Calculated properties

## VLi2Se2 (Fmm2)
r2SCAN results
remark: doubtful: it includes the strain energy of another functional's geometry
formation energy: -1.00 eV/atom

## CoAu2Cu (C2/m)
revPBE results
magnetic moment: 0.43 μB/atom

## VZrS2Se2 (P-3m1), +3% biaxial strain in the (0001) plane, other dimensions held
PBE results
calculated band gap: 0.00 eV

## LaScO3 (P3m1), on the lattice of LaYO3
LDA results
calculated smallest direct gap: 3.357 eV
measured: unstrained LaScO3 (Pnma): band gap 6.0 eV (onset of optical conductivity)

## pyrite RuS2, under 6 GPa
PBEsol results
volume: 14.1 Å³/atom
measured: RuS2 (Pa-3) at ambient pressure: volume 14.72 Å³/atom (diffraction)

## WTaN2 (Pmm2), in the VWN2 lattice
PBEsol results
mean distance to the nearest neighbour: 2.115 Å
mean distance from the Ta site to its 6 nearest neighbours: 2.123 Å

## BiSbSe3 (R3m), ordering with R3m symmetry, 50% of pairs unlike
SevenNet-0+D3(BJ) (machine-learned potential) results
volume: 27.3 Å³/atom

## In2GaAlP4 (I-4), +1% biaxial strain in the (100) plane
PBE0@PBE results
calculated band gap: 2.81 eV
measured: unstrained Al0.25Ga0.25In0.5P (alloy, F-43m): band gap 2.25 eV (disordered alloy, at direct-indirect crossover composition)